## CsInS₂ in #119
HSE06 results
calculated band gap: 2.78 eV

## In₂Ga₂AlAs₅ in #119
HSE06 results
calculated band gap: 1.06 eV

## Mg₂CdZn₂Se₅ in #160
vdW-DF-cx results
calculated band gap: 1.19 eV

## lithium hexafluorotantalate in #12, fixed LiVF₆ cell
DD-PBE0+SOC results
calculated band gap: 11.72 eV

## YSc₅WO₁₂ in #1, +2% biaxial strain parallel to (001), zero out-of-plane strain
DD-r2SCANH results
calculated band gap: 5.37 eV

## Zr₂GaP in #166
HSE06 results
calculated band gap: 0.00 eV

## InGa₅ScSb₇ in #160
HSE12s results
calculated band gap: 0.71 eV

## Sc₃Te₂Se in #164
rev-vdW-DF2 results
calculated band gap: 0.00 eV

## 2H-tungsten ditelluride
CAM-B3LYP results
calculated band gap: 3.55 eV
expt.: WTe2 (1T' monolayer, Pmn21): band gap = 0.06 eV (monolayer, film, ARPES)

## Nb2Mo2CN2 in Imm2
HSE03 results
calculated band gap: 0.00 eV

## HfSnS₄ in #12
rev-vdW-DF2 results
calculated band gap: 0.00 eV

## SrZnSi₃ in #107
rev-vdW-DF2 results
calculated band gap: 0.00 eV

## Ni₃CuSi₂ in #191
HSE06 results
calculated band gap: 0.00 eV

## Pb₄Se₅S₃ in #8
r²SCAN results
calculated band gap: 0.00 eV

## wolframite-type gallium tantalate
DD-r2SCANH+SOC results
calculated band gap: 6.02 eV
expt.: band gap = 4.61 eV (powder, diffuse reflectance)

## MgZn₂O₃ in #119, pressure: 2 GPa
HSE06 results
calculated band gap: 3.08 eV
expt.: MgZn2O3 (alloy, P63mc): band gap = 3.99 eV (film, optical transmission)